With AM05, we obtain for Mg2Sn5S5Se2 in R3m an electronic density of states near the Fermi level (within about 0.4 eV) of 0.068 states/eV per atom.
Calculations on zinc-blende CdS in F-43m (+2% uniaxial strain along [110]) with DFT-HSE06 yield a theoretical minimum vertical band gap of 2.030 eV, a strain energy per atom of 1.654 meV atom⁻¹ and a σ (uniaxial, tension positive) of 1.043 GPa. Experimentally, unstrained CdS (sphalerite, F-43m) has a band gap of 2.42 eV (298 K).
With DFT-HSE06, we obtain for AlGaIn₄N₃As₃ in Cm (at p = 10 GPa) an electronic density of states near the Fermi level (within about 0.4 eV) of 0.096 states/eV per atom.
With rev-vdW-DF2, we obtain for La4SiGeBr4 in P2/m (+2.4% shear strain between [100] and [010]) a strain energy per atom of 1.353 meV atom⁻¹ and a shear stress τ of 0.548 GPa.
With DFT-HSE06, we obtain for Au₄AgBa₂Sb₃ in P4̄m2 a theoretical electronic band gap of 0.00 eV.
With DFT-HSE06, we obtain for AlLaS₃ in R3̄c (-1.5% [11̄00] uniaxial strain) a cell length a of 6.685 Å, a c of 15.54 Å, a density ρ of 4.289 g cm⁻³, an average nearest-neighbor distance ⟨d_NN⟩ of 2.468 Å, a shortest S nearest-neighbour distance of 2.377 Å and a largest S–ligand distance in the first coordination shell of 2.434 Å.
With DFT-r2SCAN, we obtain for Ag2SiS3 in P21/c (+2% uniaxial strain along [010]) a m_e* of 0.26 m₀.
With DFT-HSE06, we obtain for Pt₃ZrSr₂Sb₄ in P4̄m2 an electronic density of states near the Fermi level (within about 0.2 eV) of 0.363 states/eV per atom.
Calculations on TiLa₂MgO₆ in R3̄ with DFT-PBEsol yield a ΔE_f of -3.39 eV/atom.
Calculations on Ti₂N₂O in Cmc2₁ with PBEsol+U yield a harmonic mean of the directional hole effective masses of 2.148 m₀.
Calculations on Sn₂HfGeO₈ in Cmmm with MS1 yield an average volume per atom of 11.6 Å3/atom.
With DFT-r2SCAN, we obtain for A15 AlV₃ (ε_biax = +0.5% in the (001) plane) (remark: doubtful) a strain energy per atom of -0.585 meV atom⁻¹.
With DFT-PBEsol, we obtain for AlIn₂La₆Ge in F222 (remark: without LO-TO splitting) a maximum zone-center phonon frequency (no LO-TO splitting) of 243 cm⁻¹.
Calculations on BiPbRb in P6₃mc (ε_biax = +3% in the (112̄0) plane) with DFT-HSE06 yield a theoretical minimum vertical band gap of 0.518 eV, a strain energy per atom of 7.230 meV atom⁻¹ and a mean in-plane stress σ_∥ (positive = tensile) of 0.899 GPa.
Calculations on As₄Se₂S₃ in C2/c with r²SCAN+D3(BJ) yield an average volume per atom of 25.6 Å3/atom.
With TASK, we obtain for Fe₅Si₇ in I4mm (ε_biax = -1% in the (001) plane) a magnetization M of 0.45 Bohr magnetons per atom.
With PET-OMat-S (machine-learned potential), we obtain for Au₄CoRu₄ in I4/mmm (ε_biax = -3.6% in the (100) plane) an average volume per atom of 15.1 Å3/atom.
With SevenNet-l3i5 (machine-learned potential), we obtain for IrZnBr₆ in R3̄ a polycrystalline shear modulus in the Voigt-Reuss-Hill approximation of 11.36 GPa, an aggregate Young's modulus Y (VRH) of 29.72 GPa, an elastic stiffness coefficient c11 of 37.83 GPa, an elastic stiffness coefficient c12 of 15.12 GPa, an elastic stiffness coefficient c13 of 19.89 GPa and an elastic stiffness coefficient c33 of 51.67 GPa.
With DFT-r2SCAN, we obtain for chalcopyrite InCuTe₂ an average volume per atom of 30.3 Å3/atom. In the lab, InCuTe2 (I-42d) shows a volume of 29.33 Å³/atom (diffraction).
With DFT-r2SCAN, we obtain for ordered NaAlAs₀.₇₅P₀.₂₅ in P1 a ΔE_f of -0.57 eV/atom.
With rev-vdW-DF2, we obtain for LiH₂I in P2₁/m an average volume per atom of 20.2 Å3/atom.
With DFT-r2SCAN, we obtain for GaW₃C₂ in P6₃/mmc (-2.4% (0001) biaxial strain, out-of-plane dimension fixed) an average nearest-neighbor distance ⟨d_NN⟩ of 2.205 Å, a shortest Ga nearest-neighbour distance of 2.718 Å and a largest Ga–ligand distance in the first coordination shell of 2.992 Å.
With MS2, we obtain for TiAl₂O₅ in Pnnm (at p = 5 GPa) a theoretical minimum vertical band gap of 4.194 eV.
With PET-MAD-S 1.6 (machine-learned potential), we obtain for NiAs-type NbS (+3% [11̄00] uniaxial strain, lateral dimensions fixed) a strain energy per atom of 9.834 meV atom⁻¹ and a σ (uniaxial, tension positive) of 6.564 GPa.
With DFT-PBEsol, we obtain for Al₃Co₄W in I4/mmm an average volume per atom of 11.9 Å3/atom.
Calculations on Sn₂AgScSe₄ in P1̄ (P1̄-ordered) with PET-OMat-S (machine-learned potential) yield a B_0 of 41 GPa.
Calculations on SnFe₄Hf₃ in R3̄m with DFT-HSE06 yield a theoretical electronic band gap of 1.45 eV.
With rVV10, we obtain for C₄H₅N₃O₂ in P1 (at p = 3 GPa) (remark: doubtful: it relaxed to a cell whose proportions differ from the given one's by over 8%) an average volume per atom of 8.2 Å3/atom. In the lab, C4H5N3O2 (P1) at ambient pressure shows a volume of 9.69 Å³/atom (105 K, diffraction).
With DFT (LDA), we obtain for CoRu₃Sc₂ in R3̄m a ΔE_f of -0.37 eV/atom.
Calculations on HfBaP₂ in R3̄m with DFT-PBEsol yield an electronic density of states near the Fermi level (within about 0.2 eV) of 0.194 states/eV per atom and a Fermi-surface average of v_F of 5.573 10⁵ m/s.
Calculations on 36H-SiC in P3m1 with r²SCAN+D3(BJ) yield an average volume per atom of 10.2 Å3/atom. In experiments on it, the volume is 10.33 Å³/atom (diffraction).
Calculations on Ga₄SbN₃ in P6₃mc with PET-OMat-S (machine-learned potential) yield an average volume per atom of 15.6 Å3/atom.